Computed values

1. Sn3PbTe4 (Pm-3m, cubic): M08-HX calculated smallest direct gap 2.732 eV
2. CuSn2Zn3O6 (P4mm, tetragonal): rev-vdW-DF2 formation energy -1.16 eV per atom
3. V3In (P63/mmc, hexagonal): r2SCAN meta-GGA (remark: doubtful: the average over energy may be far from the value at the Fermi level itself, and can even change the other way) density of states within about 0.2 eV of the Fermi level 1.271 states/eV per atom
4. Ga4NP2As (Cm), -1.5% uniaxial strain along [001]: HSE06 hybrid DFT calculated smallest direct gap 0.562 eV
5. Ti2VSn (P42/mmc, tetragonal): r2SCAN meta-GGA lattice constant a 5.149 Å, lattice constant c 5.212 Å, density 6.378 g/cm³, mean distance to the nearest neighbour 2.651 Å
6. Ga6AlPSb6 (Imm2, orthorhombic), under biaxial strain of -3% in the (001) plane, other dimensions fixed: r2SCAN meta-GGA hole mass (harmonic mean over directions) 0.181 m_e, energy relative to the unstrained cell 22.10 meV/atom, mean in-plane stress, positive in tension -4.599 GPa
7. MnCo3Ni12 (P4/mmm, tetragonal): r2SCAN meta-GGA (remark: doubtful: the cell isn't fully relaxed) net magnetic moment 1.14 μB per atom
8. Li6UO6 (R-3): HSE06 hybrid DFT volume 11.4 Å³ per atom [experiment: Li6UO6 (R-3m): volume 11.35 Å³/atom (diffraction)]
9. VPt3Se6Te2 (P3m1, trigonal): r²SCAN+D3(BJ) spin polarisation near the Fermi level 52.82 %, largest spin moment on one atom 1.874 μB
10. KHCl2 (R-3m), on the lattice of KHBr2: HSE06 hybrid DFT calculated smallest direct gap 6.249 eV, shear modulus (Hill average) 2.72 GPa, Young's modulus (Hill average) 6.52 GPa, elastic constant C11 6.43 GPa, elastic constant C12 1.50 GPa, elastic constant C13 0.96 GPa
11. P2-type NaCoO2: mBEEF formation energy -1.70 eV per atom
12. YCo2P2 (I4/mmm, tetragonal): r2SCAN meta-GGA elastic constant C13 95.87 GPa, elastic constant C33 241.3 GPa, elastic constant C44 126.4 GPa, largest spin moment on one atom 0.855 μB, orbital moment of the most magnetic element 0.029 μB, Poisson's ratio (Hill average) 0.210
13. LiUFe4As4 (Cmmm, orthorhombic): DFT (PBEsol) (remark: doubtful) lattice constant b 9.746 Å
14. Al3N2P (Cmc21, orthorhombic): HSE06 hybrid DFT mean electron effective mass 0.37 electron masses
15. InGa2AlAs4 (I-4, tetragonal): DFT-LDA (remark: doubtful: it includes the strain energy of another functional's geometry) formation energy -0.32 eV per atom
16. Sc2GeN (P63/mmc, hexagonal): MACE-MPA-0 (machine-learned potential) lowest optical phonon at the zone centre (negative if imaginary) 79.97 cm⁻¹